Calculated properties

orthorhombic Cs₂MgSn₃Se₈ (space group #19) / revPBE+D3 / unit-cell parameter a: 7.886 Å / unit-cell parameter b: 12.516 Å / c: 18.422 Å [experimental value: a = 7.905, b = 12.766, c = 18.474 Å (293 K, diffraction, on the paper's own axes)]
Co2SiO4 (space group Pnma) / DFT (PBEsol) / unit-cell parameter a: 9.942 Å / unit-cell parameter b: 5.821 Å / c: 4.828 Å [experimental value: a = 10.304, b = 6.004, c = 4.782 Å (diffraction, on the paper's own axes)]
1T-VSe2 (space group P-3m1) / DFT (PBE) / unit-cell parameter a: 3.341 Å / c: 7.054 Å [experimental value: a = 3.358, c = 6.101 Å (1T polytype, 300 K, powder X-ray diffraction)]
wurtzstannite copper cadmium germanium sulfide / rVV10 / unit-cell parameter a: 7.806 Å / unit-cell parameter b: 6.637 Å / c: 6.388 Å [experimental value: a = 7.692, b = 6.555, c = 6.299 Å (diffraction, on the paper's own axes)]
monoclinic lithium carbonate / DFT (PBE) / unit-cell parameter a: 8.364 Å / unit-cell parameter b: 5.013 Å / c: 6.344 Å / unit cell parameter beta: 114.06 ° [experimental value: a = 8.345, b = 4.975, c = 6.16 Å (4 K, neutron powder diffraction, on the paper's own axes)]
tetragonal iron trigallide (space group #136) / LAK / unit-cell parameter a: 6.267 Å / c: 6.585 Å [experimental value: a = 6.263, c = 6.555 Å (tetragonal FeGa3 type, powder, X-ray diffraction)]
Fe3Al2Si4 (space group Cmcm) / r2SCAN0 / unit-cell parameter a: 3.673 Å / unit-cell parameter b: 12.330 Å / c: 10.008 Å [experimental value: a = 3.669, b = 12.385, c = 10.147 Å (293 K, diffraction, on the paper's own axes)]
monoclinic BaTe₄O₉ (space group #15) / r2SCAN+D3 / unit-cell parameter a: 19.445 Å / unit-cell parameter b: 4.504 Å / c: 23.182 Å / unit cell parameter beta: 113.13 °
Tl2CdSnSe4 (space group I-42m) / r2SCAN+D4 / unit-cell parameter a: 8.169 Å / c: 6.986 Å [experimental value: a = 8.049, c = 6.857 Å (polycrystal, powder X-ray diffraction)]
scheelite-type barium molybdate (space group #88) / vdW-DF2 / unit-cell parameter a: 5.731 Å / c: 13.063 Å [experimental value: a = 5.58, c = 12.82 Å (scheelite, synchrotron powder X-ray diffraction)]
niobium iron antimonide half-Heusler / r2SCAN+D3 / unit-cell parameter a: 5.897 Å [experimental value: a = 5.956 Å (300 K, powder XRD)]
KInS2 (space group C2/c) / HSE06+D3 / unit-cell parameter a: 10.876 Å / unit-cell parameter b: 10.874 Å / c: 14.864 Å / unit cell parameter beta: 103.21 °
half-Heusler titanium nickel tin / RPBE / unit-cell parameter a: 6.000 Å [experimental value: a = 5.93 Å (half-Heusler, MgAgAs type)]
PtCu3 (space group Pm-3m) / DFT (PBE) / unit-cell parameter a: 3.729 Å [experimental value: a = 3.682 Å (ordered Cu3Au type)]
Rb3Nb2AsSe11 (space group Cc) / BEEF-vdW / unit-cell parameter a: 15.524 Å / unit-cell parameter b: 13.868 Å / c: 10.326 Å / unit cell parameter beta: 98.49 °
CePO4 (space group P21/c) / PBE+D3 / unit-cell parameter a: 6.475 Å / unit-cell parameter b: 7.043 Å / c: 8.219 Å / unit cell parameter beta: 126.21 ° [experimental value: b = 7.016 Å (diffraction, on the paper's own axes)]
hexagonal Zr₅Sn₃ (space group #193) / r2SCANh / unit-cell parameter a: 8.508 Å / c: 5.780 Å [experimental value: a = 8.461, c = 5.777 Å (hexagonal Mn5Si3-type, powder XRD Rietveld refinement)]
2H-molybdenum diselenide (space group #194) / HSE06+D3 / unit-cell parameter a: 3.231 Å / c: 12.493 Å [experimental value: a = 3.288, c = 12.92 Å (2H)]
orthorhombic lithium metasilicate (space group #36) / BEEF-vdW / unit-cell parameter a: 9.444 Å / unit-cell parameter b: 5.429 Å / c: 4.738 Å [experimental value: a = 9.394, b = 5.404, c = 4.649 Å (298 K, diffraction, on the paper's own axes)]
Zn2In2S5 (space group R3m) / rev-vdW-DF2 / unit-cell parameter a: 3.887 Å / c: 45.843 Å [experimental value: a = 3.85, c = 46.27 Å (IIIa, 300 K)]
orthorhombic Na₃VB₆O₁₃ (space group #19) / r2SCAN+D3 / unit-cell parameter a: 7.619 Å / unit-cell parameter b: 10.133 Å / c: 12.300 Å [experimental value: a = 7.736, b = 10.188, c = 12.57 Å (273 K, diffraction, on the paper's own axes)]
monoclinic CuCd(SeO₃)₂ (space group #14) / r2SCAN+D4 / unit-cell parameter a: 7.483 Å / unit-cell parameter b: 10.348 Å / c: 7.238 Å / unit cell parameter beta: 93.66 °
magnesiochromite (magnesium chromite) / r2SCAN+rVV10 / unit-cell parameter a: 8.313 Å [experimental value: a = 8.321 Å (spinel, quenched from 1300 C)]
beta-tungsten oxide (W₁₀O₂₉) / PBE+D3 (remark: D3 may have made this false) / unit-cell parameter a: 12.230 Å / unit-cell parameter b: 3.795 Å / c: 23.958 Å / unit cell parameter beta: 94.63 ° [experimental value: a = 12.08, b = 3.782, c = 23.62 Å (polycrystal, powder X-ray diffraction, on the paper's own axes)]